Simulation summary

[MS2] Ba1 Br1 Se1 in Immm (remark: doubtful: it includes the strain energy of another functional's geometry): formation energy per atom = -1.99 eV per atom
[r²SCAN] Al2 Sc1 in P6/mmm: density = 3.008 g/cm3, average nearest-neighbour interatomic distance = 2.724 angstrom, a-axis length = 4.458 angstrom, c = 3.172 angstrom, mean Al-site bond distance (CN = 3) = 2.574 angstrom; vs experimental value: Al2 Sc1 (Fd-3m): density 3.017 g/cm³ (X-ray density)
[vdW-DF-cx] Ag5Sn in R32, +3.6% biaxial strain in the (10-10) plane, other dimensions held: near-Fermi-level density of states (DOS, window half-width ≈ 0.2 eV) = 0.280 states/eV per atom, E(ε) − E(0) = 28.45 meV/atom, mean in-plane stress σ_∥ (positive = tensile) = 6.268 GPa
[AM05] N4 O2 Ti1 Zr3 in Amm2 (remark: doubtful: it includes the strain energy of another functional's geometry): mixing enthalpy with respect to I4/mmm Zr2N2O and I4/mmm Ti2N2O = 21.57 meV/atom
[vdW-DF3-opt1] Te2 Tl1 Y1 in R3m: average volume per atom = 33.7 A^3/atom
[HSE06] Ge1 Mn1 Na2 S4 in I-4: net magnetic moment μ = 0.00 μ_B/atom
[PBEsol] PbGe3Si2N8 in R-3m (remark: doubtful: two programs disagree under PBEsol): formation energy per atom = -0.04 eV per atom
[r²SCAN] Gd6TeO12 in R-3: average volume per atom = 14.2 A^3/atom
[TPSS] Cu1 Sn1 in Cmcm: average volume per atom = 18.1 A^3/atom; vs experimental value: Cu1 Sn1 (P63/mmc): volume 19.33 Å³/atom (diffraction)
[PBEsol] In1 N5 Sc4 in Immm: harmonic mean of the directional hole effective masses = 0.465 mₑ, arithmetic mean of the Voigt and Reuss shear moduli = 142.3 GPa, aggregate Young's modulus Y (VRH) = 346.8 GPa, Hill-averaged Poisson ratio = 0.219, v_L (polycrystal) = 8.638 km s⁻¹, transverse acoustic velocity v_T in polycrystalline form = 5.183 km s⁻¹
[LDA] L1₂-ordered Pd3Ag, -1.5% isotropic strain within the (001) plane: near-Fermi-level density of states (DOS, window half-width ≈ 0.2 eV) = 1.056 states/eV per atom
[r²SCAN] O1 Pb4 S7 in P1: near-Fermi-level density of states (DOS, window half-width ≈ 0.4 eV) = 0.354 states/eV per atom